Within r2SCAN+U, CaMnGeO4 (space group Pnma) (remark: without scattering by spins) is found to have a lattice thermal conductivity along a at 300 K by the Boltzmann equation in r2SCAN+U of 3.91 W/(m K), a lattice thermal conductivity along b at 300 K by the Boltzmann equation in r2SCAN+U of 5.78 W/(m K), a lattice thermal conductivity along c at 300 K by the Boltzmann equation in r2SCAN+U of 6.29 W/(m K), a lattice thermal conductivity in its best direction at 300 K by the Boltzmann equation in r2SCAN+U of 6.29 W/(m K) and a mean lattice thermal conductivity with one isotope of each element at 300 K by the Boltzmann equation in r2SCAN+U of 5.38 W/(m K). tetragonal lithium aluminum selenide (space group I-42d, No. 122) was studied in HSE, where its lattice thermal conductivity in its best direction at 300 K by the Boltzmann equation in HSE06 equals 14.48 W/(m K). Within r2SCAN, from the optical spectrum, tetragonal LaCr2Si2C (space group P4/mmm, No. 123) is found to have a plasma energy of the free electrons of 2.19 eV. Within DFT (r2SCAN+U), triclinic AgNi2TeO6 (space group P1, No. 1) (start: r²SCAN+U) is found to have a band gap of the r2SCAN+U run from which G0W0 starts of 0.24 eV. Cu2CdGeTe2Se2 (space group Fmm2) was studied in Boltzmann equation in r2SCAN+rVV10 (remark: without scattering by electrons), where its ratio of the best direction's lattice thermal conductivity to the worst's at 300 K by the Boltzmann equation in r2SCAN equals 1.30, its lattice thermal conductivity in its worst direction at 300 K by the Boltzmann equation in r2SCAN equals 3.07 W/(m K) and its mean lattice thermal conductivity at 300 K by the Boltzmann equation in r2SCAN equals 3.61 W/(m K). Within HSE06, intrinsic part, bands filled at 300 K, FeB-type hafnium monosilicide is found to have a spin Hall conductivity in HSE06 of -1164 ħ/e S/cm and a spin Hall conductivity in HSE06 with the spin along its own flow of 169 ħ/e S/cm. Within r2SCAN+U, CdMn2O4 (space group Fddd) is found to have a magnetic moment of 0.00 μB per atom. Within HSE06+D3, NaSbS2 (space group C2/c) is found to have a computed least direct gap of 1.19 eV, a density of 3.90 g/cm³ and an energy above competing phases of -61 meV/atom. Measurements on NaSbS2 (alloy, Fm-3m) find a smallest direct gap of 2.0 eV (film, optical absorption). Measurements on NaSbS2 (β, NaCl type, high-temperature modification, Fm-3m) find a density of 3.54 g/cm³ (directly measured, not X-ray density). Within HSE, rhombohedral ErAl3Ge3 (space group R-3, No. 148) is found to have a formation energy of -0.33 eV per atom. Within Ziman's formula (on r2SCAN's electron-phonon coupling, with PBEsol's spin-orbit correction), orthorhombic LuNb2B4 (space group Immm, No. 71) is found to have a rise of the phonon-limited resistivity with temperature at 300 K of 0.476 % per K. zircon-type NbBO4 was studied in r²SCAN, where its electronic permittivity by r2SCAN equals 5.45. Within PBEsol with the coupling to phonons, Mo2GaC MAX phase (space group P63/mmc, No. 194) is found to have a Sommerfeld coefficient γ of 9.00 mJ/(mol K²). Within r²SCAN, Li2Cr2O7 (space group C2/c) is found to have a formation energy of -1.99 eV per atom. Within r2SCAN with independent particles and G0W0's gap, tetragonal ordered Mg0.75Hg0.25Te (space group I-42m, No. 121) is found to have a Abbe number of 8.5, a spread of the onset of absorption between polarisations of 0.02 eV, an electronic permittivity by independent particles of 5.66, a limiting solar efficiency of a film 30 nm thick of 2.3 % and an absorption coefficient at 589 nm of 0.00 per μm. The (01-15) surface of CdSn2As2 (space group R-3m) was studied in r2SCAN+rVV10, where its surface energy equals 0.57 J/m². cubic Ga3Ge (space group Fm-3m, No. 225) was studied in r2SCAN, from the Fermi surface, where its mean plasma frequency equals 11.92 eV.